Task: estimate the DFT (r2SCAN) result for Ti2V3H in I-4m2.
Answer: net spin moment 0.00 Bohr magnetons per atom

Q: What does DFT (r2SCAN) give for In3Mg in Cmce?
A: The net spin moment is 0.00 Bohr magnetons per atom.

Q: What does r2SCAN+rVV10 give for ZnGa2O2 in Pnnm?
A: The net spin moment is 0.00 Bohr magnetons per atom.

Task: estimate the DFT (r2SCAN) result for CuNiW2 in I-4m2.
Answer: net spin moment 0.18 Bohr magnetons per atom

Task: estimate the DFT (r2SCAN) result for RhTe3 in Pnnm.
Answer: net spin moment 0.00 Bohr magnetons per atom

Task: estimate the DFT (r2SCAN) result for Ag6BaV in C2/m.
Answer: net spin moment 0.00 Bohr magnetons per atom

Q: What does r2SCAN+rVV10 give for AsCd2FSe4 in P-3m1?
A: The net spin moment is 0.00 Bohr magnetons per atom.

Q: What does DFT (r2SCAN) give for copper aluminum disulfide in P-4m2?
A: The net spin moment is 0.00 Bohr magnetons per atom.

Task: estimate the DFT (r2SCAN) result for Fe6Sc3Si2Y in P3m1.
Answer: net spin moment 0.00 Bohr magnetons per atom

Q: What does hybrid DFT (HSE06) give for chromium(II) sulfide in C2/c?
A: The net spin moment is 0.00 Bohr magnetons per atom.

Q: What does hybrid DFT (HSE06) give for CrO6Rh3 in P21/c?
A: The net spin moment is 0.00 Bohr magnetons per atom.

Q: What does DFT (r2SCAN) give for Co2HMnO6 in Pnma?
A: The net spin moment is 0.21 Bohr magnetons per atom.

Q: What does DFT (r2SCAN) give for CoPd2Zr in Fm-3m?
A: The net spin moment is 0.00 Bohr magnetons per atom.

Task: estimate the DFT (r2SCAN) result for Ag2MgW in P4/nmm.
Answer: net spin moment 0.00 Bohr magnetons per atom

Q: What does hybrid DFT (HSE06) give for olivine-type lithium cobalt phosphate?
A: The net spin moment is 0.00 Bohr magnetons per atom.
As measured, LiCoPO4 (Pnma) has a saturation moment per atom of 0.5143 μB (olivine, orthorhombic, along b, pulsed-field magnetization).

Task: estimate the r2SCAN+rVV10 result for BHf3N5 in Pnma.
Answer: net spin moment 0.00 Bohr magnetons per atom